We ran AM05 on InAl5N6 (P3m1, No. 156) and found that its calculated band gap is 1.52 eV. We ran DFT-PBEsol on AlPb2PS6 (Fm-3m) (remark: without LO-TO splitting) and found that its highest zone-center phonon frequency is 375 cm-1. We ran DFT (LDA) on Sn4SSeTe2 (C2/m, No. 12) and found that its mean distance from the Sn site to its 6 nearest neighbours is 3.012 Å. When cubic perovskite PTO (Pmmm prior to relaxation) is calculated with PBE+U, the energy relative to the P4mm structure is 25.48 meV/atom. When hafnium diselenide (P63/mmc, No. 194) is calculated with PBE+SOC (remark: doubtful: it includes the strain energy of another functional's geometry), the formation energy is -1.15 eV/atom. We ran PBE+D3(BJ) on InGaAlP3 (P3m1) (+2.25% biaxial strain in the (11-20) plane) and found that its mean electron effective mass is 0.10 m_e. We ran DFT-PBEsol on Pb2LaNbO6 (Pmm2, No. 25) (-2% [001] uniaxial strain) and found that its mean electron effective mass is 0.39 m_e. We ran PET-OMAD-S (machine-learned potential) on SnSi2O6 (C222, No. 21) and found that its volume is 16.2 Å³/atom. We ran DFT-PBE on BaGa2Al2 (Imm2, No. 44) and found that its density of states within about 0.2 eV of the Fermi level is 0.245 states/eV per atom. When PdNiGeSi (P4mm, No. 99) (-1.6% biaxial strain parallel to (100)) is calculated with RPBE, the density of states within about 0.2 eV of the Fermi level is 0.287 states/eV per atom. Experiment gives unstrained Sb (R-3m) a volume of 30.21 Å³/atom (299 K, diffraction). We ran PBE+D3 on rhombohedral Sb (R-3m) (+2% biaxial strain in the (0001) plane) and found that its volume is 32.1 Å³/atom. When HfSiO4 (amorphous) is measured, the band gap is 6.0 eV. When hafnium orthosilicate (Cmmm, No. 65) is calculated with GW (G₀W₀@PBE), the calculated band gap is 3.67 eV. When a nanosheet of LuLaTe6 (-2.4% equibiaxial in-plane strain) is calculated with DFT-r2SCAN (remark: doubtful), the work function is 4.69 eV. We ran revPBE on a nanosheet of ZrPtS4 (uniaxial strain ε_xx = -0.8%, x ∥ shortest lattice vector) and found that its ionization energy is 5.94 eV. When PtNiSi (P63/mmc, No. 194) (at 10 GPa) is calculated with DFT-PBEsol, the volume is 11.9 Å³/atom. In experiments on unstrained SiC (R3m), the volume is 10.33 Å³/atom (diffraction). We ran SevenNet-0 (machine-learned potential) on silicon carbide (Pmm2, No. 25) (+1.5% biaxial strain parallel to (100)) (remark: doubtful: it relaxed to a cell whose proportions differ from the given one's by over 8%) and found that its volume is 10.7 Å³/atom. When TiTaVSi6 (P2, No. 3) is calculated with DFT-PBEsol, the formation energy is -0.60 eV/atom. In experiments on LiTaO3 (R3c), the band gap is 4.53 eV (powder, diffuse reflectance). When ferroelectric LiTaO3 (R3c) is calculated with HSE06@PBE, the calculated band gap is 5.66 eV. We ran DFT-PBE on a nanosheet of W2NbS3Se3 and found that its density of states within about 0.2 eV of the Fermi level is 0.396 states/eV per atom. When HfZrSe4 (P-4m2, No. 115) is calculated with GW (G₀W₀@PBE), the calculated smallest direct gap is 0.837 eV. We ran DFT-PBE on BaSrHf2O6 (Fm-3m, No. 225) and found that its density is 7.758 g/cm³, its mean distance to the nearest neighbour is 2.258 Å, its lattice constant a is 8.342 Å and its mean distance from the Hf site to its 6 nearest neighbours is 2.085 Å. We ran SevenNet-l3i5+D3(BJ) (machine-learned potential) on ice XI (water) and found that its energy relative to the I41/amd structure is -30.39 meV/atom. When K2CuBiBr6 (Fm-3m, No. 225) (at 4 GPa) is calculated with GLLB-SC, the mean electron effective mass is 0.28 m_e. We ran HSE06@PBE on NaLiTaNbO6 (R3, No. 146) and found that its calculated band gap is 6.16 eV. When Hg2ClI (I4mm, No. 107) (+2% [110] uniaxial strain) is calculated with HSE06@PBE, the calculated band gap is 2.59 eV. We ran PBE+D3(BJ) on BiTe (P-3m1) (+1.2% biaxial strain in the (0001) plane) and found that its energy relative to the unstrained cell is 1.916 meV/atom and its mean in-plane stress, positive in tension is 0.753 GPa. When NaLiS2 (P63/mmc, No. 194) (-1.6% [1-100] uniaxial strain) is calculated with RPBE (remark: doubtful: the differences between the cells may be largely numerical noise or rounding), the mean electron effective mass is 0.44 m_e. When unstrained FePt3 (Pm-3m) is measured, the volume is 14.42 Å³/atom (diffraction). We ran MEAM (force field) on FePt3 (P4/mmm, No. 123) (+1.6% [001] uniaxial strain) and found that its volume is 14.2 Å³/atom. We ran DFT (LDA) on LaBiFe2O6 (R3, No. 146) (AFM, alternating (0001) planes) and found that its net magnetic moment is 0.00 μB/atom. When LaYTa2O8 (P2, No. 3) is calculated with DFT-PBEsol (remark: doubtful: it includes the strain energy of another functional's geometry), the formation energy is -3.28 eV/atom. When SnZnO2 (P21/m, No. 11) is calculated with DFT-PBE, the calculated smallest direct gap is 1.402 eV. When AgInOTe (P3m1, No. 156) (in the AgInOSe lattice) is calculated with DFT-PBE, the calculated band gap is 0.00 eV.